## VCuRb2Se4 (Fddd, #70)
HSE06 results
calculated energy band gap: 1.96 eV

## TaRb2IBr6 (Fd-3m, #227)
HSE06 results
calculated energy band gap: 3.19 eV

## CuRbSe (P63/mmc, #194)
HSE06 results
calculated energy band gap: 1.31 eV

## Nb2CsO4F3 (Fmm2, #42)
r2SCAN+rVV10 results
calculated energy band gap: 2.64 eV

## VCu2RbS4 (Ama2, #40)
HSE06 results
calculated energy band gap: 2.15 eV
experiment: band gap = 1.45 eV (optical measurement)

## CaTlF3 (R3c, #161)
HSE06 results
calculated energy band gap: 5.72 eV

## NbI3Br (C2, #5)
HSE06 results
calculated energy band gap: 1.37 eV

## KSbS2 (Cc, #9)
DD-r2SCANH with spin-orbit coupling results
calculated energy band gap: 2.68 eV
experiment: KSbS2 (C2/c): band gap = 1.67 eV (polycrystal, 300 K, database entry flagged as not calculated)

## Mn3Ge2 (C2/m, #12)
r2SCAN results
calculated energy band gap: 0.00 eV

## AlGaN2 (P3m1, #156)
HSE06 results
calculated energy band gap: 4.24 eV

## ScTiO6As (Pna21, #33)
r2SCAN results
calculated energy band gap: 3.50 eV

## YbLiAs (Pnma, #62)
r2SCAN results
calculated energy band gap: 0.00 eV

## MnFeF5 (Ima2)
r2SCAN+U results
calculated energy band gap: 1.40 eV

## LaTeI (P21/c, #14)
HSE06 results
calculated energy band gap: 2.26 eV

## Lu2Sn2O7 (Fd-3m)
r2SCANh results
calculated energy band gap: 4.38 eV

## GaInTe2 (P63mc, #186)
DD-r2SCANH with spin-orbit coupling results
calculated energy band gap: 1.18 eV

## KHSO4 (P21), start: r²SCAN
GW (G0W0@r2SCAN) results
calculated energy band gap: 9.72 eV

## HfMoO7Te (Cm, #8), no spin
r2SCAN results
calculated energy band gap: 4.07 eV

## Ga4Si7Se4 (C2)
PBE results
calculated energy band gap: 1.13 eV

## vacancy-ordered double perovskite Rb2PdBr6 (Fm-3m)
an optimally tuned hybrid with spin-orbit coupling results
calculated energy band gap: 1.99 eV

## ThCmO2(BO3) (Cm)
HSE06 results
calculated energy band gap: 5.20 eV

## LuCoSi (P63/mmc)
r2SCAN results
calculated energy band gap: 0.00 eV

## AlGaZnTe4 (I-4, #82)
DD-r2SCANH with spin-orbit coupling results
calculated energy band gap: 1.67 eV

## Bi8S3 (R-3m, #166)
HSE06 results
calculated energy band gap: 0.00 eV

## Si2O3(OH)2 (Ccc2)
DD-r2SCANH results
calculated energy band gap: 10.44 eV

## PbSO3 (R3m)
HSE06 results
calculated energy band gap: 3.52 eV

## K2AuBi (Cmcm)
HSE06 results
calculated energy band gap: 1.42 eV

## NbYb2TmO6 (P21/c, #14)
PBE results
remark: 4f levels left out
calculated energy band gap: 0.34 eV

## P2TeO7 (P21, #4)
HSE06 results
calculated energy band gap: 5.59 eV

## PbNi4Co9Ca6 (I4/mcm, #140)
r2SCAN results
calculated energy band gap: 0.00 eV

## Zn3CdSr2 (Imm2, #44)
r2SCAN results
calculated energy band gap: 0.00 eV

## CoNa2O3 (Cc, #9)
r2SCAN results
calculated energy band gap: 0.95 eV